## YLaAl2O6 (P-3m1)
HSE06@PBE results
calculated min. direct gap: 5.434 eV

## TiWGe (P-62m), -0.5% biaxial strain in the (11-20) plane
revPBE results
near-Fermi-level density of states (DOS, window half-width ≈ 0.2 eV): 0.845 states/eV per atom

## Sn3ZnO4 (P4mm), at 2 GPa
rev-vdW-DF2 results
length of lattice vector a: 3.850 angstrom
c-axis lattice parameter: 8.889 angstrom
mass density: 6.120 g/cm³
mean nearest-neighbour (NN) spacing: 2.148 angstrom
shortest O nearest-neighbour distance: 2.000 angstrom
maximum first-shell O–neighbour separation r_max: 2.256 angstrom

## Nb2TaVN4 (P-6m2), P-6m2 order with 9% unlike pairs
PET-OMat-S (machine-learned potential) results
volume per atom: 10 Å3/atom

## AlGa3In2Sb6 (P3m1)
PBE+D3(BJ) results
formation enthalpy: -0.1 eV/atom

## Ge2SSe3 (C2), -1.2% biaxial strain in the (001) plane
SevenNet-0 (machine-learned potential) results
strain-induced change in total energy: 0.714 meV atom⁻¹
average in-plane normal stress (+ tensile, − compressive): -0.342 GPa

## Ni10ZrCa (P6/mmm)
DFT-PBEsol results
near-Fermi-level density of states (DOS, window half-width ≈ 0.4 eV): 1.177 states/eV per atom
spin polarization around the Fermi energy: -31.13 %
largest single-site spin moment (m_max): 0.351 μ_B

## double perovskite FeCrLa2O6 (R-3), +3% uniaxial strain along [1-100]
MACE-MPA-0+D3(BJ) (machine-learned potential) results
volume per atom: 12 Å3/atom

## hcp Co (P63/mmc), -1.5% biaxial strain in the (0001) plane
DFT-PBE results
net magnetization: 1.6 μB per atom
experimental value: unstrained Co (P63/mmc): saturation moment per atom = 1.72 μB (single crystal, Magnetization curves down to 2.4 K)

## AlGa2BAs4 (Cm)
DFT (LDA) results
effective mass of electrons: 0.33 m0

## Zn2RbBO3H2 (R32), on the lattice of RbZn2BO3F2
DFT-PBE results
remark: doubtful: it relaxed to a cell whose proportions differ from the given one's by over 8%
reciprocal of the direction-averaged inverse hole effective mass: 2.029 m0

## PdNi3GeSi (P3m1)
PET-OMat-S (machine-learned potential) results
second-order elastic constant C44: 50.05 GPa
polycrystalline Poisson's ratio ν (Hill average): 0.361
longitudinal sound speed in the polycrystalline material: 5.283 km s⁻¹
speed of sound (shear waves, polycrystal): 2.467 km s⁻¹
Debye temperature Θ_D from the average sound velocity: 358.0 K

## Mg3P2 (P-3m1), +1% biaxial strain in the (0001) plane
GW (G0W0 from LDA) results
calculated VBM–CBM gap: 1.9 eV
experimental value: unstrained Mg3P2 (Ia-3): band gap = 1.6 eV (approximate value)

## RbInS2 (I4/mcm)
WC results
formation enthalpy: -1.0 eV/atom

## AsNbO4 (Cmmm)
MACE-MPA-0 (machine-learned potential) results
Hill-averaged shear modulus G_H: 64.56 GPa
Young's modulus E in the Hill approximation: 167.4 GPa
polycrystalline Poisson's ratio ν (Hill average): 0.297
longitudinal sound speed in the polycrystalline material: 6.588 km s⁻¹
speed of sound (shear waves, polycrystal): 3.543 km s⁻¹
Debye temperature Θ_D from the average sound velocity: 507.8 K

## AlTaF5 (Immm), +3% biaxial strain in the (001) plane
PBE+D3(BJ) results
volume per atom: 14 Å3/atom

## BiSb3Te6, free-standing 2D crystal
DFT (LDA) results
E_vac − E_CBM: 4.7 eV

## L10-ordered PtFe, +1% biaxial strain in the (001) plane, other dimensions held
MEAM (force field) results
remark: without LO-TO splitting
highest Γ-point phonon frequency: 213 cm⁻¹

## YLaO3 (P3m1)
DFT (LDA) results
static relative permittivity: 20
experimental value: YLaO3 (Pnma): static permittivity = 29 (film, La2O3 and Y2O3 combined 1:1)

## δ-V2O5
BLYP results
calculated VBM–CBM gap: 1.3 eV
experimental value: V2O5 (Pmmn): band gap = 2.1 eV

## NiCo2Fe2 (R3m), -1.5% biaxial strain in the (0001) plane
DFT-PBE results
(0001) out-of-plane strain: 0.837 %

## In4CdZnSe8 (C2), +0.5% uniaxial strain along [001]
mBJ results
calculated min. direct gap: 1.988 eV

## NbScO4 (P21/c)
DFT-PBEsol results
effective mass of electrons: 0.74 m0

## Ti3ZrO8 (Cm), -1% biaxial strain in the (100) plane
MACE-MPA-0+D3(BJ) (machine-learned potential) results
strain-induced change in total energy: 2.018 meV atom⁻¹
average in-plane normal stress (+ tensile, − compressive): -2.530 GPa

## In3ScO6 (Cm)
MACE-MPA-0 (machine-learned potential) results
K_0: 132 GPa

## CuCoNi (I4mm)
EAM (force field) results
remark: without LO-TO splitting
highest Γ-point phonon frequency: 270 cm⁻¹

## Cd6SeSTe4 (P3), -1.2% uniaxial strain along [1-100]
PBE0@PBE results
calculated VBM–CBM gap: 1.8 eV

## PtSnSSe3, free-standing 2D crystal
DFT-r2SCAN results
effective mass of electrons: 0.47 m0

## AlRuBi2O6 (Pmm2), on the lattice of Bi2RuFeO6
DFT-PBE results
mean nearest-neighbour (NN) spacing: 1.991 angstrom
avg. NN distance at the Al site (5 neighbors): 1.912 angstrom

## H4MgZnO4 (C2/m)
PBE+D3(BJ) results
remark: doubtful
reciprocal of the direction-averaged inverse hole effective mass: 1.333 m0

## NbBa2CeO6 (P4/mmm)
DFT-PBE results
remark: doubtful
near-Fermi-level density of states (DOS, window half-width ≈ 0.2 eV): 0.467 states/eV per atom
spin polarization around the Fermi energy: 57.49 %

## quartz (SiO2) (P3221)
PET-OMat-S (machine-learned potential) results
second-order elastic constant C44: 55.27 GPa
polycrystalline Poisson's ratio ν (Hill average): 0.096
longitudinal sound speed in the polycrystalline material: 6.251 km s⁻¹
speed of sound (shear waves, polycrystal): 4.179 km s⁻¹
Debye temperature Θ_D from the average sound velocity: 574.0 K
experimental value: C44 = 57.9 GPa (α-quartz, 298 K, constant electric field), Poisson's ratio = 0.082 (trigonal, polycrystal, 293 K, isotropic average from single-crystal data), longitudinal speed of sound = 6.06 km/s (quartz, average for zero-porosity isotropic aggregate), transverse speed of sound = 4.09 km/s (295 K, Voigt-Reuss-Hill average of measured elastic constants), Debye temperature = 563 K (from elastic constants, acoustic-resonance spectroscopy)